CsBC2F8 (P21/m): theory against experiment

Volume
- measured: 15.45 Å³/atom (diffraction)
- calculated, PET-MAD-S 1.6 (machine-learned potential): 14.93 Å³/atom
- calculated, DFT-PBEsol: 15.26 Å³/atom
- calculated, DFT-HSE06: 15.71 Å³/atom
- calculated, DFT-r2SCAN: 15.01 Å³/atom